Computed values

Task: estimate the LDA result for the (11-20) surface plane of Ti2CO (space group #166) (6.0 Å slab).
Answer: work function Φ 3.6 eV

Task: estimate the r2SCAN+rVV10 result for the (100) surface plane of TiMo2RuN2 (space group #44) (8.3 Å slab).
Answer: work function Φ 4.1 eV

Task: estimate the PBEsol result for SrCaSn (space group #62).
Answer: volume 34 Å³ per atom
Measurements on it find a volume of 35.12 Å³/atom (diffraction).

Task: estimate the HSE06 result for the (100) surface plane of Pb3Sn2SeTe4 (space group #107) (8.9 Å slab).
Answer: IP 4.7 eV

Task: estimate the optB88-vdW result for Li2In5Ag (space group #139).
Answer: theoretical band gap 0.0 eV

Q: What does PBE+D3(BJ) give for a neutral Se-on-Mo antisite (next to 3 S and 3 Se) in Mo2SSe3 (space group P3m1) (24-atom cell)?
A: The average outward breathing displacement of the defect's nearest neighbours is 0.088 Å and the largest atomic shift in the host crystal is 0.190 Å.

Q: What does SevenNet-l3i5 (machine-learned potential) give for a Bi dopant on a Se site in a sheet of PtSSe (1 in every 12 substituted)?
A: The substitutional energy is 0.2 eV.

Q: What does PBEsol give for the (110) surface plane of niobium phosphide (space group #109) (3.5 Å slab)?
A: The average nearest-neighbor distance ⟨dNN⟩ is 2.443 Å, the slab thickness between the outermost nuclei is 2.767 Å and the minimum nearest-neighbour distance is 2.423 Å.

Task: estimate the PBEsol+D3(BJ) result for the (0001) surface plane of corundum (aluminium oxide) (8.8 Å slab).
Answer: IP 6.7 eV

Q: What does MACE-MPA-0 (machine-learned potential) give for HfNb2MnP2 (space group #31)?
A: The ΔHf is -0.8 eV per atom.

Q: What does PBE give for Sc2BiO4Br (space group #123)?
A: The ΔHf is -2.5 eV per atom.

Task: estimate the PBEsol result for CoAgCu2 (space group #25).
Answer: unit-cell edge length a 2.585 Å, cell length b 4.272 Å and length of lattice vector c 4.548 Å

Q: What does PBEsol give for a neutral S vacancy (site 5 of 5) in a sheet of W3S5Se (27-atom cell, from the pure elements)?
A: The E_form is 3.2 eV.

Q: What does optB88-vdW give for cubic SrTiO3 (space group Pm-3m)?
A: The polycrystalline shear modulus in the Voigt-Reuss-Hill approximation is 114.8 GPa, the polycrystalline Young's modulus (Hill) is 283.8 GPa, the elastic constant C11 is 334.4 GPa, the elastic constant C12 is 101.4 GPa, the elastic constant C44 is 113.7 GPa and the Hill-averaged Poisson ratio is 0.236.
In experiments on it, the shear modulus is 115 GPa, the Young's modulus is 285 GPa, the C11 is 315.6 GPa (cubic, single crystal, 298 K), the C12 is 102.7 GPa (single crystal, 300 K), the C44 is 123.6 GPa (cubic, single crystal) and the Poisson's ratio is 0.226 (perovskite, cubic, 298 K, Hill average of single-crystal constants, ultrasonic pulse).

Task: estimate the PET-OMat-S+D3(BJ) (machine-learned potential) result for 3R-tungsten disulphide.
Answer: volume 18 Å³ per atom
In the lab, WS2 (R3m) shows a volume of 17.74 Å³/atom (diffraction).

Task: estimate the PBE result for a neutral Co monovacancy in Fe7Co (space group #229) (supercell of 32 atoms).
Answer: mean density of states in a window of roughly ±0.4 eV centred on EF 0.912 states/eV per atom, electron spin polarization in an energy window around EF 13.26 %, net μ_spin per cell 67.21 μ_B and max. atomic spin moment ms 2.333 μ_B

Q: What does PBE give for In2AlGaO6 (space group #8)?
A: The volumetric mass density is 5.731 g cm⁻³, the average nearest-neighbor distance ⟨dNN⟩ is 1.942 Å, the unit-cell edge length a is 12.72 Å, the cell length b is 3.223 Å, the length of lattice vector c is 6.077 Å and the β (conventional cell) is 100.9 deg.

Task: estimate the PBE result for the (010) surface of Hf4CN (space group Cmmm) (11.4 Å film).
Answer: surface energy per unit area 2.1 J m-2

Task: estimate the PBE result for a Pd dopant on a Li site in lithium hydroxide (space group #129) (doped at 1 in 8, biaxially strained by -1% in the (001) plane) (remark: doubtful: it includes the strain energy of another functional's geometry).
Answer: substitutional energy 5.2 eV

Q: What does PBEsol give for a C dopant on a N site in lithium nitride hydride (space group #88) (1 in every 10 substituted)?
A: The theoretical energy gap between occupied and unoccupied states is 0.291 eV.

Q: What does PBEsol give for a neutral W-on-Zn antisite in Ba2ZnWO6 (space group Fm-3m) (40-atom cell)?
A: The theoretical largest gap near EF is 1.843 eV and the theoretical energy gap between occupied and unoccupied states is 0.000 eV.

Q: What does TPSS give for the (100) surface of In2Ga3PAs4 (space group I-4m2) (4.1 Å film) (remark: doubtful: it includes the strain energy of another functional's geometry)?
A: The surface energy per unit area is 0.4 J m-2.

Task: estimate the PBE result for MgZn5O6 (space group #157).
Answer: volumetric mass density 5.004 g cm⁻³, average nearest-neighbor distance ⟨dNN⟩ 1.996 Å, unit-cell edge length a 5.694 Å, length of lattice vector c 5.285 Å, average distance from Zn to its 4 nearest neighbors 2.006 Å and average distance from Mg to its 4 nearest neighbors 1.986 Å

Task: estimate the HSE06@PBE result for a freestanding sheet of Mo2S3Se (space group #12) (1 layer thick).
Answer: theoretical band gap 2.1 eV
As measured, Mo2S3Se (alloy, P63/mmc) has an optical gap of 1.79 eV (1 layer, photoluminescence).